Computed values

When ferroelectric CsH2O4P (-2.4% biaxial strain in the (001) plane) is calculated with r2SCAN, the ε(0) is 6. In the lab, unstrained CsH2O4P (P21/m) shows a static permittivity of 6.15 (285 K, at 9.5 GHz). When cubic AgSn (Pm-3m, No. 221) (on the lattice of AgPb) is calculated with r2SCAN (remark: without LO-TO splitting), the ω_max(Γ) is 46 cm-1. We ran LDA on CdI2-type Se2Sn (+5.4% shear strain between [1-100] and [0001]) and found that its strain energy per atom is 2.389 meV per atom and its shear stress is 0.511 GPa. When orthorhombic BiNbO4 (Cmmm, No. 65) (at 16 GPa) is calculated with HSE03, the theoretical Eg (direct) is 1.761 eV. Experiment gives BiNbO4 (P-1) an optical gap of 3.36 eV (at an unstated temperature, by diffuse reflectance, on a polycrystal). We ran PBE+D3(BJ) on orthorhombic Mo3ReS8 (Imm2, No. 44) (+1% biaxial strain in the (001) plane) and found that its first-shell Re bond distance (max.) is 2.407 Å and its strain component in the direction normal to (001) is -0.282 %. When trigonal GeN2Zn (P3m1, No. 156) is calculated with PBE+D3(BJ) (remark: doubtful: it includes the strain energy of another functional's geometry), the energy difference ΔE with respect to the Pna21 phase is 196.4 meV per atom. We ran PBE+D3(BJ) on monoclinic MoReS8Ta2 (Cm, No. 8) (-1.2% biaxial strain in the (100) plane) and found that its mean atomic volume is 17 A^3/atom. When tetragonal HfO6Pb2Sn (P4/mmm, No. 123) (on the lattice of Pb2TiSnO6) is calculated with r2SCAN+rVV10, the theoretical Eg (direct) is 3.011 eV. We ran PBE+D3(BJ) on orthorhombic ClCuPV (Fmm2, No. 42) (remark: not the ground state) and found that its theoretical E_gap is 0.0 eV. When orthorhombic ordered In0.5Al0.5As0.5Sb0.5 (Pmm2, No. 25) (on the lattice of InGaAsSb) is calculated with PET-OMat-S (machine-learned potential), the bulk modulus is 48 GPa. We ran MACE-MPA-0 (machine-learned potential) on hexagonal NiP (P6_3/mmc, No. 194) and found that its wavenumber of the lowest-lying optical phonon at the Brillouin zone centre (negative if imaginary) is 36.88 cm-1. When monoclinic As3GaIn3N (Pm, No. 6) is calculated with LDA, the wavenumber of the lowest-lying optical phonon at the Brillouin zone centre (negative if imaginary) is 42.35 cm-1. We ran r2SCAN on Ti2IrPdSi4 (Pm) and found that its a-axis lattice constant is 4.777 Å, its b is 3.897 Å, its unit-cell parameter c is 6.345 Å, its mass per unit volume is 7.241 g cm⁻³, its avg. NN distance rNN is 2.463 Å and its ∠(a, c) of the conventional cell is 100.3 degrees. When tetragonal BaCu2O2 (I4_1/amd, No. 141) is calculated with PBE (remark: without LO-TO splitting), the ω_max(Γ) is 582 cm-1. We ran PET-OMat-S+D3(BJ) (machine-learned potential) on monoclinic AsBiCs2O4 (C2, No. 5) and found that its wavenumber of the lowest-lying optical phonon at the Brillouin zone centre (negative if imaginary) is -82.08 cm-1. When HfO2 (C2/m) is calculated with r2SCAN, the mean atomic volume is 14 A^3/atom. In experiments on HfO2 (P21/c), the volume is 11.53 Å³/atom (diffraction). When L12 Ni3Si (on the lattice of Ni3Ge) is calculated with LDA (remark: doubtful), the average DOS within approximately ±0.2 eV of the Fermi level is 0.454 states/eV per atom. When CuIn4AuSn4 (C2) (+1.5% biaxial strain in the (001) plane, other dimensions held) is calculated with PBE+D3 (remark: doubtful: the k-mesh, or the interpolation on it, may be too coarse), the average DOS within approximately ±0.2 eV of the Fermi level is 0.388 states/eV per atom. When VWGe4 (Pmc21) is calculated with PBEsol, the mean atomic volume is 15 A^3/atom. We ran PBEsol on monoclinic ordered NiGe0.25Si0.75 (Pm, No. 6) (+1% biaxial strain in the (001) plane) and found that its average DOS within approximately ±0.2 eV of the Fermi level is 0.268 states/eV per atom. We ran r2SCAN on InAlN2 (P-6m2) and found that its theoretical E_gap is 1.2 eV. Experiment gives Al0.5In0.5N (alloy, wurtzite, P63mc) an optical gap of 2.56 eV (film, sputtered on sapphire, degenerate n-type 10^20-10^21 cm-3, Burstein-Moss shifted). When cubic AuCa2N (Fm-3m, No. 225) (at 2.5 GPa) is calculated with r2SCAN, the mean atomic volume is 18 A^3/atom. When AuCa2N (Cmcm) at ambient pressure is measured, the volume is 19.89 Å³/atom (diffraction). We ran PBE+D3(BJ) on CdCl2 (R-3m) and found that its ε(0) is 7. When orthorhombic As4GeRb2Zn3 (C222, No. 21) (+2% biaxial strain in the (001) plane, other dimensions held) is calculated with MS2 (remark: doubtful), the average DOS within approximately ±0.2 eV of the Fermi level is 0.102 states/eV per atom.